DFT results

formula & space group & system & theory & remark & result & experimental value \\
\hline
SiGe & #166 & - & GFN1-xTB (tight binding) & - & V/N 23 Å³/atom & - \\
Hf$_{3}$ZrTi$_{2}$N$_{6}$ & #2 & -0.8% biaxial strain parallel to (001) & r²SCAN+SOC & - & density of electronic states g(E) within roughly 0.4 eV on either side of the Fermi level 0.356 states/eV per atom & - \\
PtGe & P63/mmc & - & PBE & - & V/N 18 Å³/atom & PtGe (Pnma): volume = 16.08 Å³/atom (diffraction) \\
rock-salt ZrN & Fm-3m & - & LDA & doubtful: it includes the strain energy of another functional's geometry & E$_{f}$ -2.2 eV per atom & formation enthalpy = -87 kcal/mol (298 K) \\
SnCdO$_{2}$ & #99 & at 6 GPa & PBE & - & calculated lowest direct bandgap 0.987 eV & - \\
ZrHf$_{5}$C$_{6}$ & #12 & using the ZrTa$_{5}$C$_{6}$ cell parameters & r2SCAN & - & density of electronic states g(E) within roughly 0.4 eV on either side of the Fermi level 0.122 states/eV per atom & - \\
AuAg$_{3}$Sn$_{4}$ & #12 & - & PBE & - & V/N 24 Å³/atom & - \\
CsRbMgSe$_{2}$ & #115 & - & PET-OMat-S+D3(BJ) (machine-learned potential) & - & modulus of rigidity (Hill average) 9.68 GPa; isotropic Young's modulus in the Voigt–Reuss–Hill (VRH) scheme 25.77 GPa; elastic stiffness constant C$_{11}$ 34.64 GPa; elastic stiffness constant C$_{12}$ 24.67 GPa; elastic stiffness constant C$_{13}$ 17.43 GPa; elastic stiffness constant C$_{33}$ 41.00 GPa & - \\